Computed values

Mo5 Ti3 in No. 115; r2SCAN; volumetric mass density: 8.238 g cm⁻³; nearest-neighbor distance averaged over all atoms: 2.722 Å; unit-cell parameter a: 4.457 Å; c-axis lattice parameter: 6.324 Å; average nearest-neighbor distance at the 8-coordinate Ti site: 2.739 Å
Cs4Na4Po3Te in I4mm; HSE06; volumetric mass density: 4.461 g cm⁻³; nearest-neighbor distance averaged over all atoms: 3.470 Å; unit-cell parameter a: 7.660 Å; c-axis lattice parameter: 17.48 Å; average bond length from Po to its 4 closest atoms: 3.248 Å; average bond length from Te to its 4 closest atoms: 3.184 Å
Cs1 O4 Se1 in No. 2; PBEsol; volumetric mass density: 3.760 g cm⁻³; nearest-neighbor distance averaged over all atoms: 1.841 Å; unit-cell parameter a: 5.709 Å; c-axis lattice parameter: 7.793 Å; average nearest-neighbor distance at the 6-coordinate Cs site: 3.124 Å
ordered AgBr₀.₂I₀.₈ in No. 139; r2SCAN; volumetric mass density: 6.707 g cm⁻³; nearest-neighbor distance averaged over all atoms: 2.956 Å; unit-cell parameter a: 4.301 Å; c-axis lattice parameter: 30.17 Å; average nearest-neighbor distance at the 6-coordinate Ag site: 3.033 Å
Hg1 Se3 Te1 Zn3 in No. 156; r2SCAN; volumetric mass density: 6.154 g cm⁻³; nearest-neighbor distance averaged over all atoms: 2.515 Å; unit-cell parameter a: 4.138 Å; c-axis lattice parameter: 13.85 Å; average nearest-neighbor distance at the 4-coordinate Hg site: 2.729 Å
BaCuGe3 in I4mm; r2SCAN; volumetric mass density: 6.563 g cm⁻³; nearest-neighbor distance averaged over all atoms: 2.710 Å; unit-cell parameter a: 4.553 Å; c-axis lattice parameter: 10.22 Å; average nearest-neighbor distance at the 5-coordinate Cu site: 2.534 Å
Au2 S1 Se2 Sn1 in No. 36; r2SCAN; volumetric mass density: 6.494 g cm⁻³; nearest-neighbor distance averaged over all atoms: 2.426 Å; unit-cell parameter a: 13.83 Å; b lattice parameter: 8.296 Å; c-axis lattice parameter: 6.264 Å; average nearest-neighbor distance at the 4-coordinate Au site: 2.782 Å
CsYMgSe3 in Cmcm; r2SCAN; volumetric mass density: 4.194 g cm⁻³; nearest-neighbor distance averaged over all atoms: 2.789 Å; unit-cell parameter a: 4.256 Å; b lattice parameter: 16.06 Å; c-axis lattice parameter: 11.19 Å; average bond length from Mg to its 4 closest atoms: 2.558 Å
Zr2TaSe4Te2 in C2/m; PBEsol; volumetric mass density: 6.790 g cm⁻³; nearest-neighbor distance averaged over all atoms: 2.664 Å; unit-cell parameter a: 14.24 Å; b lattice parameter: 3.655 Å; c-axis lattice parameter: 9.378 Å; ∠(a, c) of the conventional cell: 110.6 degrees
Rb4HIBr2 in P2/m; r2SCAN; volumetric mass density: 3.136 g cm⁻³; nearest-neighbor distance averaged over all atoms: 3.402 Å; unit-cell parameter a: 8.465 Å; b lattice parameter: 4.902 Å; c-axis lattice parameter: 8.514 Å; ∠(a, c) of the conventional cell: 109.3 degrees
ordered Nb₃Mo₀.₅W₁.₅ in No. 38; r2SCAN; volumetric mass density: 11.76 g cm⁻³; nearest-neighbor distance averaged over all atoms: 2.779 Å; unit-cell parameter a: 4.580 Å; b lattice parameter: 4.573 Å; c-axis lattice parameter: 16.25 Å; average bond length from Mo to its 8 closest atoms: 2.789 Å
Ag2 Hf1 Ir1 in No. 123; r2SCAN; volumetric mass density: 14.17 g cm⁻³; nearest-neighbor distance averaged over all atoms: 2.707 Å; unit-cell parameter a: 3.828 Å; c-axis lattice parameter: 4.690 Å; average nearest-neighbor distance at the 12-coordinate Ag site: 2.920 Å
Al1 Na1 S2 in No. 166; r2SCAN; volumetric mass density: 2.209 g cm⁻³; nearest-neighbor distance averaged over all atoms: 2.469 Å; unit-cell parameter a: 3.587 Å; c-axis lattice parameter: 23.09 Å; average nearest-neighbor distance at the 2-coordinate Na site: 2.559 Å
Cs2 S2 Te1 in No. 36; r2SCAN; volumetric mass density: 4.074 g cm⁻³; nearest-neighbor distance averaged over all atoms: 2.877 Å; unit-cell parameter a: 7.888 Å; b lattice parameter: 11.42 Å; c-axis lattice parameter: 8.280 Å; average bond length from Te to its 2 closest atoms: 2.413 Å [measured: a = 7.834, b = 11.267, c = 8.23 Å (on the paper's own axes)]
HfNbV2N4 in P3m1; r2SCAN; volumetric mass density: 9.056 g cm⁻³; nearest-neighbor distance averaged over all atoms: 2.128 Å; unit-cell parameter a: 2.917 Å; c-axis lattice parameter: 10.68 Å; average nearest-neighbor distance at the 6-coordinate V site: 2.101 Å
Cd2 Cs2 S1 Se2 in No. 12; r2SCAN; volumetric mass density: 4.756 g cm⁻³; nearest-neighbor distance averaged over all atoms: 2.809 Å; unit-cell parameter a: 14.43 Å; b lattice parameter: 4.438 Å; c-axis lattice parameter: 8.805 Å; ∠(a, c) of the conventional cell: 122.6 degrees
As2 Nb5 P4 Ta1 in No. 1; r2SCAN; volumetric mass density: 7.727 g cm⁻³; nearest-neighbor distance averaged over all atoms: 2.551 Å; unit-cell parameter a: 4.776 Å; b lattice parameter: 6.249 Å; c-axis lattice parameter: 7.547 Å; average bond length from Nb to its 6 closest atoms: 2.570 Å
C3 Lu2 N6 in No. 12; r2SCAN; volumetric mass density: 5.867 g cm⁻³; nearest-neighbor distance averaged over all atoms: 1.417 Å; unit-cell parameter a: 14.06 Å; b lattice parameter: 3.677 Å; c-axis lattice parameter: 5.173 Å; ∠(a, c) of the conventional cell: 95.77 degrees
As1 Ga1 In1 P1 in No. 115; r2SCAN; volumetric mass density: 4.986 g cm⁻³; nearest-neighbor distance averaged over all atoms: 2.476 Å; unit-cell parameter a: 4.076 Å; c-axis lattice parameter: 11.64 Å; average nearest-neighbor distance at the 4-coordinate P site: 2.479 Å
Ba1 Ni2 O6 Sr1 in No. 225; r2SCAN; volumetric mass density: 6.337 g cm⁻³; nearest-neighbor distance averaged over all atoms: 2.089 Å; unit-cell parameter a: 7.716 Å; average bond length from Sr to its 12 closest atoms: 2.728 Å; average bond length from Ba to its 12 closest atoms: 2.728 Å
Cu2 Hg1 Se3 Sn1 Te1 in No. 8; r2SCAN; volumetric mass density: 6.467 g cm⁻³; nearest-neighbor distance averaged over all atoms: 2.496 Å; unit-cell parameter a: 8.439 Å; b lattice parameter: 8.428 Å; c-axis lattice parameter: 7.186 Å; ∠(a, c) of the conventional cell: 125.4 degrees
Na2PdH6 in Fm-3m, +1% uniaxial strain along [001]; r2SCAN; volumetric mass density: 2.727 g cm⁻³; nearest-neighbor distance averaged over all atoms: 1.834 Å; shortest H–X distance (X in the first shell): 1.623 Å; distance from H to its farthest first-shell neighbor: 1.623 Å; mean transverse normal strain: -0.233 %
BeCd3Se2Te2 in Fmm2; r2SCAN; volumetric mass density: 5.554 g cm⁻³; nearest-neighbor distance averaged over all atoms: 2.477 Å; unit-cell parameter a: 8.598 Å; b lattice parameter: 8.741 Å; c-axis lattice parameter: 12.08 Å; average bond length from Be to its 4 closest atoms: 2.367 Å
Ag1 Mo6 Ni1 in No. 200; r2SCAN; volumetric mass density: 10.20 g cm⁻³; nearest-neighbor distance averaged over all atoms: 2.480 Å; unit-cell parameter a: 4.943 Å; average nearest-neighbor distance at the 12-coordinate Ag site: 2.783 Å
Ga1 Nb1 Ti2 in No. 225; r2SCAN; volumetric mass density: 6.573 g cm⁻³; nearest-neighbor distance averaged over all atoms: 2.768 Å; unit-cell parameter a: 6.391 Å; average nearest-neighbor distance at the 8-coordinate Ga site: 2.768 Å
Bi4 Mg2 Pb1 Si1 in No. 82; r2SCAN; volumetric mass density: 6.429 g cm⁻³; nearest-neighbor distance averaged over all atoms: 2.776 Å; unit-cell parameter a: 6.661 Å; c-axis lattice parameter: 13.04 Å; average nearest-neighbor distance at the 4-coordinate Bi site: 2.869 Å
Ca1 Lu1 S2 in No. 166; r2SCAN; volumetric mass density: 5.557 g cm⁻³; nearest-neighbor distance averaged over all atoms: 2.730 Å; unit-cell parameter a: 3.871 Å; c-axis lattice parameter: 19.29 Å; average nearest-neighbor distance at the 6-coordinate Lu site: 2.706 Å
Hf2 Pt1 V1 in No. 225; r2SCAN; volumetric mass density: 14.06 g cm⁻³; nearest-neighbor distance averaged over all atoms: 2.849 Å; unit-cell parameter a: 6.580 Å; average nearest-neighbor distance at the 8-coordinate V site: 2.849 Å
Ca2 Ga1 I1 O6 in No. 146; HSE06; volumetric mass density: 4.115 g cm⁻³; nearest-neighbor distance averaged over all atoms: 1.911 Å; unit-cell parameter a: 5.640 Å; c-axis lattice parameter: 16.38 Å; average nearest-neighbor distance at the 3-coordinate Ga site: 1.781 Å
Ta2WAl9 in Fmmm; r2SCAN; volumetric mass density: 7.098 g cm⁻³; nearest-neighbor distance averaged over all atoms: 2.692 Å; unit-cell parameter a: 5.406 Å; b lattice parameter: 8.418 Å; c-axis lattice parameter: 16.22 Å; average nearest-neighbor distance at the 12-coordinate W site: 2.792 Å
Cd1 Hg1 Te4 Zn2 in No. 6; HSE06; volumetric mass density: 6.188 g cm⁻³; nearest-neighbor distance averaged over all atoms: 2.702 Å; unit-cell parameter a: 6.354 Å; b lattice parameter: 4.482 Å; c-axis lattice parameter: 8.992 Å; ∠(a, c) of the conventional cell: 90.03 degrees
Ti5Au in Cmmm; r2SCAN; volumetric mass density: 7.121 g cm⁻³; nearest-neighbor distance averaged over all atoms: 2.842 Å; unit-cell parameter a: 4.077 Å; b lattice parameter: 12.35 Å; c-axis lattice parameter: 4.042 Å; mean distance between the Ti site and its first-shell neighbors: 3.023 Å